[PBEsol] LaYFe2O6 (space group P-3m1) (remark: not the ground state): net magnetization = 0.81 μB/atom
[PBE+U] Rb2Ni2V4O13 (space group C2/m, monoclinic): net magnetization = 0.19 μB/atom
[PBE] MgFeO2 (space group P4/mmm, tetragonal): net magnetization = 0.74 μB/atom
[PBEsol] SrLaFeTiO6 (space group F-43m), on the lattice of BaLaFeTiO6: net magnetization = 0.10 μB/atom
[PBE] VNiSn (space group Cmcm, orthorhombic): net magnetization = 0.00 μB/atom
[PBE] RuPdGe (space group P4/nmm, tetragonal), +1.5% (001) biaxial strain: net magnetization = 0.14 μB/atom
[PBEsol] Fe2GeO4 (space group Fd-3m), on the lattice of Co2GeO4: net magnetization = 1.14 μB/atom
[PBE] Hf3Ti2Ga3 (space group P63/mcm): net magnetization = 0.08 μB/atom
[r2SCAN] CrGeTe3, nanosheet, under an in-plane biaxial strain of +1.2%: net magnetization = 0.60 μB/atom
[PBE] Cr2Si (space group P-3m1, trigonal) (remark: doubtful): net magnetization = 0.63 μB/atom
[PBEsol] Fe5CoPtNi (space group P4/mmm, tetragonal): net magnetization = 1.91 μB/atom
[SCAN] AlBiFe2O6 (space group R3, rhombohedral): net magnetization = 0.00 μB/atom
[PBE] MgMnO2 (space group P3m1, trigonal) (remark: not the ground state): net magnetization = 1.25 μB/atom
[PBEsol] L12-ordered PtFe3: net magnetization = 2.15 μB/atom; vs experiment: saturation moment per atom 2.15 μB
[PBE+U] KNiAs3O9 (space group P-6c2, hexagonal): net magnetization = 0.00 μB/atom
[LDA+U] Ni3SO6 (space group R3, rhombohedral), +1.5% (0001) biaxial strain (remark: not the ground state): net magnetization = 0.60 μB/atom